[AM05] rhombohedral GaLaO3: calculated Eg (direct) = 3.856 eV; vs observed: GaLaO3 (orthorhombic perovskite, Pnma): band gap = 4.4 eV
[PBE0-1/3] NbNO (space group I4_1md, No. 109): calculated Eg (direct) = 3.839 eV; vs observed: NbNO (P21/c): band gap = 2.1 eV (film)
[rVV10] H (space group Pa-3, No. 205): calculated Eg (direct) = 9.633 eV; vs observed: H2 (solid, P63/mmc): optical gap = 10.9 eV (electronic excitation threshold at zero pressure)
[r2SCANh] Nb2Ba2O7 (space group C2/m, No. 12), at a pressure of 4 GPa: calculated Eg (direct) = 5.231 eV
[HSE06] ScSbO4 (space group Cmmm, No. 65), -3% (010) biaxial strain: calculated Eg (direct) = 4.073 eV
[HSE06] TiZrBa2O6 (space group Fm-3m, No. 225): calculated Eg (direct) = 3.873 eV
[HSE06] MgLu2GeO6 (space group R3), on the lattice of MgIn2GeO6: calculated Eg (direct) = 6.235 eV
[DD-RSH-CAM] Mg2ZnCdPt2O8 (space group Imm2), +1% uniaxial strain along [010]: calculated Eg (direct) = 3.993 eV